DFT results

Formula  Symmetry  System  Method  Remark  Result  measured
Ti2TaNbC4  P4mm  -  r2SCAN+SOC  -  density of states N(E) averaged over approximately E_F ± 0.2 eV 0.250 states/eV per atom  -
monoclinic GaInS2Te  Cc  -  PET-MAD-S 1.6 (machine-learned potential)  -  K_0 24 GPa  -
rhombohedral RhSrF6  R-3  -  hybrid DFT (HSE06)  doubtful: it relaxed to a cell whose proportions differ from the given one's by over 8%  minimum optical phonon frequency ω_min at the Γ point (imaginary modes negative) 61.94 cm⁻¹  -
monoclinic AlGa2P2As  Cm  +0.8% axial strain in the [100] direction  DFT (r2SCAN)  -  minimum optical phonon frequency ω_min at the Γ point (imaginary modes negative) 70.14 cm⁻¹; average high-frequency dielectric constant 9.190; static refractive index n(0) averaged over directions 3.031  -
trigonal Zn3Be3S4Te2  P3m1  -  WC  doubtful: it includes the strain energy of another functional's geometry  ΔE_f -0.68 eV atom⁻¹  -
trigonal Zn5CdSe3Te3  P3m1  -  HISS+SOC  -  calculated bandgap energy 0.99 eV  -
monoclinic SnGeSe4  C2  -2% axial strain in the [100] direction  hybrid DFT (HSE06)  -  minimum optical phonon frequency ω_min at the Γ point (imaginary modes negative) 47.88 cm⁻¹  -
orthorhombic PbAl2Co2Si  Imma  -  r2SCAN+rVV10  -  magnetic moment 0.19 μB/atom  -
tetragonal Bi2Ca2Sr2S  I4/mmm  under uniaxial strain of -4.5% in the [001] direction, other dimensions fixed  AM05  -  calculated minimum direct band gap 0.544 eV  -
tetragonal SnPd2Au2Sb  I4mm  -  DFT-PBEsol  -  C33 223.2 GPa; C44 18.21 GPa; ν_H 0.402; polycrystalline longitudinal elastic wave velocity v_l 3.584 km s⁻¹; v_t (polycrystal) 1.449 km s⁻¹; Debye temperature from elastic wave velocities 183.9 K  -
monoclinic AuAsCO  P21/m  -  HSE06+D3(BJ)  -  volume per atom 20.6 Å3/atom  -
cadmium silicon diphosphide chalcopyrite  -  -  DFT-PBEsol  -  ΔE_f -0.21 eV atom⁻¹  formation enthalpy -108.8 kJ/mol
monoclinic Al3BN2P2  Cm  in the Al3BN2As2 lattice  PET-OMat-S (machine-learned potential)  -  minimum optical phonon frequency ω_min at the Γ point (imaginary modes negative) 155.7 cm⁻¹  -
monoclinic HgV2O6 (mercury(II) metavanadate)  C2/m  -  r2SCAN+rVV10  -  volume per atom 12.0 Å3/atom  HgV2O6 (Pbca): volume 11.81 Å³/atom (diffraction)
B11 AgTi  -  +2.4% axial strain in the [110] direction  HISS  -  calculated bandgap energy 0.00 eV  -
monoclinic Rb2K2NaF5  C2/m  -  r2SCAN+SOC  -  ΔE_f -2.87 eV atom⁻¹  -
orthorhombic Co4Ir3Ni  C222  -  HISS  -  calculated bandgap energy 0.00 eV  -
trigonal Co2SiGe2  P-3m1  -  DFT-PBEsol  -  density of states N(E) averaged over approximately E_F ± 0.2 eV 0.496 states/eV per atom  -
rhombohedral Al2AsSb  R-3m  -  PET-OMAD-S (machine-learned potential)  -  C44 43.40 GPa; ν_H 0.304; polycrystalline longitudinal elastic wave velocity v_l 4.730 km s⁻¹; v_t (polycrystal) 2.512 km s⁻¹; Debye temperature from elastic wave velocities 305.9 K  -
trigonal MgRaPH  P3m1  -1% isotropic strain within the (0001) plane  r2SCAN+D3(BJ)  -  total energy per atom referenced to zero strain 1.668 meV per atom; average in-plane stress (tensile positive) -1.198 GPa  -
triclinic Bi4O7  P-1  -  DFT (LDA)  -  calculated bandgap energy 0.89 eV  band gap 1.82 eV (powder, UV-vis diffuse reflectance)
rhombohedral Sn4CuPd2  R-3m  pressurized to 4 GPa  PET-OMAD-S (machine-learned potential)  -  volume per atom 19.6 Å3/atom  -
ZnTi3C2 MAX phase  -  -  DFT (r2SCAN)  -  resistivity ρ at 300 K 24.0 μΩ cm  -
BeZn4S5  I-4m2  -  DFT (r2SCAN)  -  a 3.726 angstrom; lattice parameter c 26.63 angstrom; mass density 3.870 g/cm^3; average nearest-neighbor distance ⟨d_NN⟩ 2.276 angstrom; minimum first-shell coordination distance d_min of Be 2.173 angstrom; longest Be bond length in the first coordination shell 2.173 angstrom  -